DFT results

Fe2AgGa3 (space group P4/mmm), ISPIN = 1 by PBEsol → length of lattice vector a 2.835 Å, c-axis lattice parameter 9.783 Å, ρ 9.053 g/cc, average nearest-neighbour interatomic distance 2.512 Å
Si4CSn3 (space group Cm), pressure: 1 GPa by r²SCAN → length of lattice vector a 12.81 Å, lattice constant b 3.918 Å, c-axis lattice parameter 6.938 Å, ρ 4.640 g/cc, average nearest-neighbour interatomic distance 2.239 Å, minimum distance from C to its nearest neighbors 1.900 Å
Pt3O8 (space group R-3), (0001) biaxial strain, ε = +2% by r²SCAN → length of lattice vector a 7.185 Å, c-axis lattice parameter 8.097 Å, ρ 9.817 g/cc, average nearest-neighbour interatomic distance 1.953 Å, minimum distance from O to its nearest neighbors 1.926 Å, maximum distance from O to its first-shell neighbors 2.075 Å
GeSi2C2Sn (space group I-4m2) by r²SCAN → length of lattice vector a 3.494 Å, c-axis lattice parameter 15.18 Å, ρ 4.868 g/cc, average nearest-neighbour interatomic distance 2.084 Å
Ti3Mo4 (space group I4/mmm) by r²SCAN → length of lattice vector a 3.142 Å, c-axis lattice parameter 22.65 Å, ρ 7.834 g/cc, average nearest-neighbour interatomic distance 2.703 Å, minimum distance from Mo to its nearest neighbors 2.674 Å, maximum distance from Mo to its first-shell neighbors 3.319 Å
LaRu2GeSi (space group I4mm) by r²SCAN → length of lattice vector a 4.266 Å, c-axis lattice parameter 10.06 Å, ρ 8.010 g/cc, average nearest-neighbour interatomic distance 2.564 Å, minimum distance from Ru to its nearest neighbors 2.369 Å, maximum distance from Ru to its first-shell neighbors 2.450 Å
NiGeO2 (space group P1), at 6 GPa by PBEsol → length of lattice vector a 4.195 Å, lattice constant b 4.813 Å, c-axis lattice parameter 5.080 Å, ρ 6.716 g/cc, average nearest-neighbour interatomic distance 1.844 Å, minimum distance from O to its nearest neighbors 1.805 Å
double perovskite Sr2CrTaO6, FM ordering by r²SCAN → length of lattice vector a 7.904 Å, ρ 6.782 g/cc, average nearest-neighbour interatomic distance 2.139 Å; vs expt.: Sr2CrTaO6 (Fm-3m): a = 7.883 Å (295 K, neutron powder diffraction)
Hf3TiS8 (space group R-3m) by r²SCAN+D3(BJ) → length of lattice vector a 7.148 Å, c-axis lattice parameter 17.88 Å, ρ 5.289 g/cc, average nearest-neighbour interatomic distance 2.481 Å
C3H6CrN2O6 (space group P21/m), pressure: 0.5 GPa by r²SCAN+rVV10 (remark: doubtful: two programs disagree under rVV10) → length of lattice vector a 7.384 Å, minimum distance from Cr to its nearest neighbors 1.561 Å, maximum distance from Cr to its first-shell neighbors 1.561 Å
IrRhSi2 (space group P21/m), (010) biaxial strain, ε = +1% by r²SCAN → length of lattice vector a 5.614 Å, lattice constant b 3.111 Å, c-axis lattice parameter 6.405 Å, ρ 10.43 g/cc, average nearest-neighbour interatomic distance 2.413 Å, minimum distance from Ir to its nearest neighbors 2.420 Å
WSSe (space group P-6m2), +0.5% biaxial strain in the (0001) plane by r²SCAN+D3(BJ) → length of lattice vector a 3.247 Å, c-axis lattice parameter 12.72 Å, ρ 8.430 g/cc, average nearest-neighbour interatomic distance 2.472 Å, minimum distance from W to its nearest neighbors 2.423 Å, maximum distance from W to its first-shell neighbors 2.521 Å
Pt3Ni5Ge3Si5 (space group Cm) by r²SCAN → length of lattice vector a 10.70 Å, lattice constant b 6.952 Å, c-axis lattice parameter 7.934 Å, ρ 9.391 g/cc, average nearest-neighbour interatomic distance 2.337 Å, β angle of the conventional unit cell 132.2 deg
SnSeTe (space group C2/m) by PBEsol → length of lattice vector a 13.07 Å, lattice constant b 4.061 Å, c-axis lattice parameter 7.087 Å, ρ 6.575 g/cc, average nearest-neighbour interatomic distance 2.848 Å, β angle of the conventional unit cell 119.2 deg
Ir3CuAl4 (space group P2/m) by r²SCAN → length of lattice vector a 4.289 Å, lattice constant b 2.919 Å, c-axis lattice parameter 8.807 Å, ρ 11.42 g/cc, average nearest-neighbour interatomic distance 2.572 Å, β angle of the conventional unit cell 99.42 deg
V2RuPt (space group Cmmm) by r²SCAN → length of lattice vector a 7.171 Å, lattice constant b 7.774 Å, c-axis lattice parameter 3.954 Å, ρ 11.99 g/cc, average nearest-neighbour interatomic distance 2.571 Å
AsSBr (space group P-1) by rVV10 → length of lattice vector a 3.774 Å, lattice constant b 6.594 Å, c-axis lattice parameter 6.634 Å, ρ 3.998 g/cc, average nearest-neighbour interatomic distance 2.536 Å
β-MoB (space group Cmcm), uniaxial [010] strain of -0.8% by r²SCAN → length of lattice vector a 3.153 Å, lattice constant b 8.428 Å, c-axis lattice parameter 3.090 Å, ρ 8.636 g/cc, average nearest-neighbour interatomic distance 2.083 Å, minimum distance from B to its nearest neighbors 1.848 Å; vs expt.: MoB (Cmcm): a = 3.142, b = 8.496, c = 3.072 Å (on the paper's own axes); unstrained MoB (β, Cmcm): density = 8.4 g/cm³
MgIr2Ga2 (space group P4/mbm), pressure: 6 GPa by r²SCAN → length of lattice vector a 7.154 Å, c-axis lattice parameter 2.858 Å, ρ 12.45 g/cc, average nearest-neighbour interatomic distance 2.555 Å, minimum distance from Mg to its nearest neighbors 2.785 Å, maximum distance from Mg to its first-shell neighbors 3.036 Å
UCuP2 (space group I4/mmm), (001) biaxial strain, ε = +3% by PBEsol → length of lattice vector a 3.834 Å, c-axis lattice parameter 17.49 Å, ρ 9.390 g/cc, average nearest-neighbour interatomic distance 2.562 Å, minimum distance from Cu to its nearest neighbors 2.406 Å, maximum distance from Cu to its first-shell neighbors 2.711 Å; vs expt.: unstrained UCuP2 (I4/mmm): a = 3.803 Å (tabulated in-plane U-U distance); unstrained UCuP2 (tetragonal): density = 9.01 g/cm³
BeHg3Te4 (space group I-42m) by PBEsol → length of lattice vector a 6.276 Å, c-axis lattice parameter 12.49 Å, ρ 7.570 g/cc, average nearest-neighbour interatomic distance 2.582 Å
Au2HfS2Se (space group C2/m) by PBEsol (remark: doubtful) → length of lattice vector a 18.73 Å
Rb2LaReN4 (space group I-4) by HSE06 → length of lattice vector a 6.279 Å, ρ 5.248 g/cc, average nearest-neighbour interatomic distance 2.191 Å
ErOF (space group Cmme) by PBEsol → length of lattice vector a 4.741 Å, lattice constant b 4.744 Å, c-axis lattice parameter 6.009 Å, ρ 9.939 g/cc, average nearest-neighbour interatomic distance 2.270 Å; vs expt.: ErOF (phase not stated): density = 8.65 g/cm³